DFT results

formula & space group & case & method & remark & volume [Å^3/atom] & expt. \\
\hline
InAl2N3 & P3m1 & - & PET-OMat-S (machine-learned potential) & - & 12.3 & - \\
monoclinic Cd$_2$K$_2$OSe$_2$ & C2/m & - & r2SCAN+rVV10 & - & 24.6 & - \\
MoWO5 & I4mm & - & HSE06 hybrid DFT & - & 17.3 & - \\
orthorhombic ZnCuHfMg & Imm2 & - & rev-vdW-DF2 & doubtful: the cell isn't fully relaxed & 16.7 & - \\
orthorhombic Ca$_4$SeS$_2$Te & Pmmm & - & HSE06 hybrid DFT & - & 26.3 & - \\
SnAuAgIn & P42/mmc & - & SevenNet-0 (machine-learned potential) & doubtful: it relaxed to a cell whose proportions differ from the given one's by over 8% & 21.8 & - \\
cubic GaNiTa & F$\bar{4}$3m & biaxial ε$_∥$ = -1%, (001) plane & r2SCAN meta-GGA & - & 15.2 & - \\
AlAs & P42/mnm & - & DFT-LDA & - & 23.5 & AlAs (F-43m): volume = 22.67 Å³/atom (diffraction) \\
CuAsS & P-3m1 & - & PET-OMat-S (machine-learned potential) & - & 19.7 & CuAsS (Pnma): volume = 19.35 Å³/atom (298 K, diffraction) \\
triclinic AlGaCu$_2$SeS$_3$ & P1 & - & HSE06 hybrid DFT & - & 19.6 & - \\
cubic V$_4$TaZr & F$\bar{4}$3m & - & DFT (PBEsol) & - & 15.2 & - \\
tetragonal Nb$_3$TaC$_4$ & I4/mmm & - & DFT (PBEsol) & - & 11.0 & - \\
hexagonal Ga$_5$Au & P$\bar{6}$2m & - & r2SCAN+SOC & - & 17.9 & - \\
MgO2 & Pa-3 & -0.5% biaxial strain in the (001) plane & optB88-vdW & - & 9.7 & - \\
monoclinic lanthanum diselenide (LaSe$_2$) & C2/m & - & DFT-LDA & - & 28.1 & - \\
rhombohedral Al$_3$Ga$_2$N$_5$ & R3m & - & r2SCAN meta-GGA & - & 10.8 & - \\
trigonal Ru$_3$Ge$_2$ & P$\bar{3}$m1 & - & DFT (PBEsol) & - & 14.8 & - \\
Pr2Co3CuB4 & C222 & - & PET-OMat-S (machine-learned potential) & - & 13.1 & - \\
orthorhombic Hg$_2$Cd$_2$STe$_3$ & Pmm2 & - & r2SCAN meta-GGA & - & 32.7 & - \\
Na2CuSbS4 & I-42m & - & HSEsol & - & 23.9 & - \\
cubic RhNi$_3$ & Pm$\bar{3}$m & - & DFT (PBEsol) & - & 11.3 & - \\
hexagonal InSH & P$\bar{6}$m2 & - & r2SCAN meta-GGA & - & 14.5 & - \\
Pd6In3Ti2Ga & Cmmm & - & DFT (PBEsol) & - & 16.1 & - \\
zinc-blende SiGe & F-43m & +3.6% uniaxial strain along [001] & PET-OMAD-S (machine-learned potential) & - & 21.5 & - \\